Compound; Space group; System; experiment; Functional; Result
MgGePb2N4; I-4; -; -; PET-MAD-S 1.6 (machine-learned potential); lowest optical phonon frequency at Γ (imaginary shown as negative) 91.35 cm⁻¹
aluminum(III) oxide; R3m; +2.4% uniaxial strain along [0001]; -; LDA; "strain energy 5.794 meV atom⁻¹; applied uniaxial stress (σ > 0 for tension) 8.802 GPa"
titanium(IV) carbide; P63/mmc; at 10 GPa; TiC (Fm-3m) at ambient pressure: volume 10.13 Å³/atom (diffraction); r2SCAN; atomic volume 9.8 A^3/atom
stishovite (silicon(IV) oxide); -; -3.6% uniaxial strain along [110], other dimensions held; -; LDA; "strain energy 23.00 meV atom⁻¹; applied uniaxial stress (σ > 0 for tension) -28.30 GPa"
Ge3Sn2C3; P3m1; +1.2% uniaxial strain along [0001]; -; rev-vdW-DF2; strain averaged over the two transverse directions -0.041 %
tetragonal perovskite barium metatitanate; -; -; band gap 3.3 eV (n-type); r2SCAN+SOC; calculated band gap 2.23 eV
NbWV2O8; Cmm2; +2.4% biaxial strain in the (100) plane; -; PBE; magnetic moment per atom 0.25 μ_B/atom
calcite-type GaBO3; R-3c; +3% biaxial strain in the (0001) plane; unstrained GaBO3 (R-3c): a = 4.566, c = 14.176 Å (single crystal, 100 K, single-crystal X-ray diffraction); PBE; "lattice parameter a 4.771 Å; unit-cell edge length c 14.14 Å; density 4.594 g/cm³; mean distance to the closest neighbouring atom 1.532 Å; minimum first-shell coordination distance d_min of B 1.400 Å; first-shell B bond distance (max.) 1.400 Å"